Calculated properties

DFT-r2SCAN run on CsTlTcFCl5 (space group Imm2, no. 44) finished: lattice parameter along the a axis = 7.011 angstrom, unit cell dimension b = 7.263 angstrom, unit-cell edge length c = 9.657 angstrom, crystallographic density Dx = 4.265 g cm⁻³, ⟨dNN⟩ = 2.505 angstrom
DFT (LDA) run on C4H4I2HgN2 (space group C2/c, no. 15), lattice parameters set to C4H4Br2HgN2 values finished: calculated smallest direct gap = 1.146 eV
SevenNet-l3i5 (machine-learned potential) run on Yb2O2S (space group P-3m1, no. 164) finished: mean atomic volume = 17.2 Å^3/atom
GW (G0W0 from r2SCAN) run on beta-InSe finished: calculated band-gap energy = 1.50 eV [lab value: band gap 1.34 eV (as the energy of the lowest free exciton, at 17 K, by optical absorption, on a single crystal)]
DFT-r2SCAN run on NiCu3 (space group Pmm2), on the lattice of AuCu3 finished: spectral reflectance at 589 nm = 65.33 %, index of refraction n for 589 nm light = 2.089, k (589 nm) = 3.815, index of refraction n for 193 nm light = 0.883, k (193 nm) = 1.558
DFT-PBEsol run on Hf4CoNi3Si4 (space group Pmm2, no. 25) (remark: without LO-TO splitting) finished: highest-frequency Γ mode without LO–TO splitting = 382 1/cm
DFT-r2SCAN run on Sn2Pb3Si3 (space group Amm2), -1.5% biaxial strain in the (001) plane finished: longest Pb–X distance (X = first-shell neighbor) = 2.899 angstrom, εzz (z normal to the (001) plane) = 1.445 %
r2SCAN+D3(BJ) run on Zr4S5Se2Te (space group P3m1, no. 156), P = 4 GPa (remark: doubtful: the average over energy may be far from the value at the Fermi level itself, and can even change the other way) finished: DOS within ~0.4 eV of EF = 0.371 states/eV per atom
EAM (force field) run on TaMoNiAl9 (space group R3, no. 146) (remark: doubtful: it relaxed to a cell whose proportions differ from the given one's by over 8%; without LO-TO splitting) finished: highest-frequency Γ mode without LO–TO splitting = 293 1/cm
DFT-r2SCAN run on RuPt4NiGe4 (space group Amm2, no. 38) finished: mean atomic volume = 15.4 Å^3/atom
vdW-DF2 run on PdCo2PtGe2 (space group Amm2, no. 38), P = 4.5 GPa finished: calculated band-gap energy = 0.00 eV
SG4 run on Zn4SeTe2S (space group Cm, no. 8), uniaxial strain ∥ [001]: +1.6% finished: electron band mass = 0.11 mₑ
DFT-PBEsol run on Ca3MoO6 (space group C2/m, no. 12) finished: mean atomic volume = 12.9 Å^3/atom
BEEF-vdW run on Co3Cu3Sn2 (space group Pm, no. 6) finished: net magnetic moment μ = 0.09 μB/atom
SevenNet-0 (machine-learned potential) run on Hf3Nb2C3N2 (space group I4/mmm, no. 139) finished: C44 = 99.44 GPa, VRH Poisson's ratio = 0.289, longitudinal sound speed in the polycrystalline material = 6.382 km s⁻¹, isotropic aggregate VS = 3.476 km s⁻¹, θD from elastic constants = 507.3 K
DFT-PBEsol run on ZrCu4Cd (space group F-43m, no. 216), lattice parameters set to ZrCu4Zn values finished: bulk modulus K = 186 GPa
BEEF-vdW run on La4SnPTe2 (space group P2/m, no. 10) finished: mean atomic volume = 33.5 Å^3/atom
B1WC run on SnS2 (space group Fd-3m, no. 227), P = 2 GPa finished: calculated smallest direct gap = 2.252 eV [lab value: SnS2 (P-3m1) at ambient pressure: smallest direct gap 2.88 eV (optical measurement)]
vdW-DF-C09 run on CuFeBi (space group P4/nmm, no. 129) finished: DOS within ~0.2 eV of EF = 0.392 states/eV per atom, degree of spin polarisation around EF = -7.73 %, highest spin magnetic moment among all atomic sites = 2.437 μ_B
optB86b-vdW run on TaTiW2 (space group P4_2/mmc, no. 131) (remark: doubtful: it includes the strain energy of another functional's geometry) finished: heat of formation = -0.01 eV/atom
DFT-HSE06 run on ScTaCo4Ga2 (space group P-6m2, no. 187) finished: DOS within ~0.2 eV of EF = 0.517 states/eV per atom, degree of spin polarisation around EF = -24.52 %, highest spin magnetic moment among all atomic sites = 1.751 μ_B
DFT (LDA) run on pyrite IrO2 finished: bulk modulus K = 365 GPa
DFT-PBEsol run on AgInTe2 (space group Amm2, no. 38) finished: DOS within ~0.4 eV of EF = 0.208 states/eV per atom
LDA (VWN) run on NiHg3 (space group Pm-3m, no. 221) finished: DOS within ~0.2 eV of EF = 0.509 states/eV per atom, average Fermi velocity = 6.889 10⁵ m/s
DFT-r2SCAN run on Sr3Al2Ge2 (space group Immm), -2.25% biaxial strain in the (100) plane finished: mean atomic volume = 27.3 Å^3/atom
DFT-r2SCAN run on Ni3GeS4 (space group Pmm2, no. 25) finished: crystallographic density Dx = 4.710 g cm⁻³, ⟨dNN⟩ = 2.180 angstrom
DFT-PBEsol run on Ti6Co5Ir (space group Immm, no. 71) finished: net magnetic moment μ = 0.40 μB/atom
DFT-r2SCAN run on Cr3Ni (space group Pm-3n, no. 223), (001) in-plane biaxial strain of -0.5% finished: mean atomic volume = 10.9 Å^3/atom
PBEsol+D3 run on Ba2HgSbBi (space group Cmc21), +1.5% biaxial strain in the (001) plane (remark: doubtful: the gap is so narrow that the bands may be crossed or inverted) finished: calculated band-gap energy = 0.02 eV
MACE-MPA-0 (machine-learned potential) run on Pd12AuSn3 (space group P4/mmm, no. 123) finished: bulk modulus K = 142 GPa
rev-vdW-DF2 run on VTe2 (space group P-6m2, no. 187) finished: mean atomic volume = 26.0 Å^3/atom [lab value: VTe2 (C2/m): volume 24.47 Å³/atom (diffraction)]
DFT-r2SCAN run on VCoSi (space group Pnma, no. 62), (010) in-plane biaxial strain of +3% (remark: doubtful) finished: strain energy Es = 19.57 meV/atom